crystal  space group  system  theory  remark  result  lab value
Zr$_3$Ti$_3$Sn$_2$Ga intermetallic  P$\bar{6}$2m  -  r2SCAN+SOC  -  calculated VBM–CBM gap 0.00 eV  -
Si$_3$N  Cmmm  -  rev-vdW-DF2  -  average volume per atom 32.6 Å3/atom  -
SnPTe$_3$  P2$_1$/m  -  PBEsol  -  average volume per atom 28.9 Å3/atom  -
C$_{20}$H$_{10}$N$_2$  P$\bar{1}$  -  PBEsol+D3  doubtful  hole effective mass m$_h$* harmonically averaged over directions 2.636 m_0  -
Ga$_4$Te$_2$SeS  Pm  [010] axis strained uniaxially by +1%  HSE06+D3  -  calculated minimum direct band gap 1.085 eV; E(ε) − E(0) 0.637 meV per atom; σ (uniaxial, tension positive) 0.768 GPa  -
chalcopyrite CdSiP$_2$  -  +0.75% (001) biaxial strain  PBEsol  -  hole effective mass m$_h$* harmonically averaged over directions 0.259 m_0; E(ε) − E(0) 0.679 meV per atom; direction-averaged in-plane stress σ$_{ip}$ (positive for tension) 0.748 GPa  unstrained CdSiP2 (chalcopyrite, I-42d): hole mass = 0.7 m_e
PbSn$_2$ZnTe$_4$ (lead tin zinc telluride)  Pmm2  at 0.5 gigapascals  LDA  -  calculated VBM–CBM gap 0.00 eV  -
TaFeAs (tantalum iron arsenide)  P$\bar{6}$2m  -  PBEsol  -  elastic constant C$_{13}$ 186.4 GPa; elastic constant C$_{33}$ 348.7 GPa; elastic constant C$_{44}$ 106.9 GPa; maximum local spin moment 0.467 μB; Poisson's ratio (Hill) 0.320; v$_L$ (polycrystal) 5.429 km s⁻¹  -
In2Si2O7  C2/m  -0.8% uniaxial strain along [001]  PBEsol  -  average volume per atom 12.0 Å3/atom  unstrained In2Si2O7 (C2/m): volume = 11.89 Å³/atom (300 K, diffraction)
TiTe$_2$ (titanium telluride)  Pa$\bar{3}$  -  HSE06+D3(BJ)  -  magnetization M 0.67 μ_B/atom  -
C$_{12}$H$_{12}$S$_4$  P2$_1$/c  at 2 gigapascals  HSE06+D3(BJ)  -  average volume per atom 9.0 Å3/atom  C12H12S4 (P21/c) at ambient pressure: volume = 10.66 Å³/atom (296 K, diffraction)
Sb$_3$AsTe$_3$  R$\bar{3}$m  -  SCAN+rVV10  doubtful: it includes the strain energy of another functional's geometry  E$_f$ -0.05 eV/atom  -
V$_2$Se$_3$SH$_2$  Cm  -  DD-RSH-CAM  -  calculated VBM–CBM gap 1.56 eV  -
PbS (lead sulfide)  P6$_3$mc  +1% (0001) biaxial strain  rev-vdW-DF2  -  E(ε) − E(0) 0.912 meV per atom; direction-averaged in-plane stress σ$_{ip}$ (positive for tension) 0.515 GPa  -
Sb$_2$O$_5$  Pbam  -  PBEsol  -  E$_f$ -1.21 eV/atom  Sb2O5 (cubic): formation enthalpy = -234.4 kcal/mol (298 K)
Cd$_6$Ni intermetallic  R$\bar{3}$  -  r2SCAN  -  frequency of the lowest Γ-point optical mode (negative values denote imaginary frequencies) 60.54 cm-1  -
MgMnSe2  P-4m2  at 3 GPa  LDA  -  magnetization M 1.25 μ_B/atom  -
ordered WS$_{1.5}$Se$_{0.5}$  Cm  -  r2SCAN+D3(BJ)  -  average volume per atom 18.6 Å3/atom  -
FeRh$_2$S$_4$ (iron rhodium sulfide)  P$\bar{1}$  [001] axis strained uniaxially by +1%  PBEsol  -  average volume per atom 14.7 Å3/atom  -
Ga$_5$Al$_3$Se$_5$S$_3$  P3m1  -  r2SCAN+D3(BJ)  -  average volume per atom 23.4 Å3/atom  -
Ge$_9$Si$_2$C  P3m1  -  r2SCAN  -  density of states within about 0.4 eV of the Fermi energy 0.078 states/eV per atom  -
K$_4$InBrCl$_4$  Cm  -  HSE06  -  calculated VBM–CBM gap 4.04 eV  -
Rb3MnO4  I-42m  -  DD-r2SCANH  -  magnetization M 0.25 μ_B/atom  -
InAlP2  P-4m2  +3% uniaxial strain along [001], other dimensions held  r2SCAN  -  E(ε) − E(0) 7.136 meV per atom; σ (uniaxial, tension positive) 3.356 GPa  -